| Formula | Symmetry | Case | measured | Method | Remark | Result |
|---|---|---|---|---|---|---|
| ordered Hf0.75Zr0.25N | Pmm2, #25 | on the lattice of Hf3TiN4 | - | r²SCAN | - | dimensionless electron–phonon coupling λel-ph 0.382; electron mean free path at 300 K 9.640 nm |
| Zr6MnIn2 | P-62m | - | - | SevenNet-l3i5 (machine-learned potential) | - | lowest optical-branch frequency at the BZ center (negative for an imaginary mode) 31.78 cm^-1 |
| wurtzite beryllium oxide | P63mc, #186 | +2.4% uniaxial strain along [1-100] | unstrained BeO (P63mc): band gap 10.6 eV | revM11 | - | calculated Eg 15.49 eV |
| kesterite Cu2ZnSnSe4 | I-4 | +3% shear strain between [110] and [001] | unstrained Cu2ZnSnSe4 (tetragonal (kesterite or stannite), I-4): band gap 0.93 eV (300 K, spectroscopic ellipsometry) | HISS | - | calculated lowest direct bandgap 1.368 eV; total energy per atom referenced to zero strain 2.603 meV/atom; shear stress τ 1.198 GPa |
| Sc3Ag2Al | P-3m1, #164 | - | - | r²SCAN | - | ρph(300 K) in the ab plane 38.75 μΩ·cm; e-ph resistivity at 300 K (I ∥ c) 64.80 μΩ·cm; dimensionless electron–phonon coupling λel-ph 0.479; electron mean free path at 300 K 3.471 nm |
| Na2AlF5 | P4/mmm, #123 | - | - | GGA-PBEsol | - | formation energy per atom -3.13 eV/atom |
| monocalcium aluminate | P21/m, #11 | +1.6% biaxial strain in the (001) plane, other dimensions held | - | DSH | - | calculated lowest direct bandgap 8.600 eV |
| Ag3B | P6322, #182 | - | - | vdW-DF-cx | - | formation energy per atom 0.49 eV/atom |
| Ga2BiSb | P-4m2, #115 | - | - | HSE | doubtful: it includes the strain energy of another functional's geometry | ΔH_mix relative to GaSb (F-43m) and GaBi (F-43m) 7.238 meV/atom |
| Ni3Se5O | R3, #146 | - | - | r2SCAN+rVV10 | - | bulk elastic modulus 56 GPa |
| ZrWSi | P-62m | - | - | HSE | - | density of states within about 0.2 eV of the Fermi energy 0.758 states/eV per atom |
| TiIrRhPt | Pmmm, #47 | - | - | PET-OMAD-S (machine-learned potential) | - | atomic volume 14.1 A^3/atom |